Calculated properties

SOGGA gives the (100) surface of InGaPSb (Pmm2) (10.5 Å film) (remark: doubtful: it includes the strain energy of another functional's geometry) a surface energy of 0.5 J/m2.

r2SCAN+SOC gives Ta substituting for Sc (next to 6 S) in Sc3GeS2 (P-3m1) (3.7% Ta) a density of states within about 0.4 eV of the Fermi level of 0.383 states/eV per atom.

DFT (LDA) gives InAl2P2As(10-10) (No. 186) (10.4 Å film) (remark: doubtful: it includes the strain energy of another functional's geometry) a surface energy of 0.7 J/m2.

B3LYP predicts that Ta_Nb in ScNbO4 (No. 30) (1 in 8) (remark: doubtful: the cell isn't fully relaxed) has a theoretical widest gap near the Fermi level of 5.233 eV and a theoretical gap between filled and empty levels of 5.233 eV. Measurements on ScNbO4 (P2/c) find an optical gap of 4.8 eV (from a fit with excitons, not a Tauc plot, at room temperature, by diffuse reflectance, on a powder).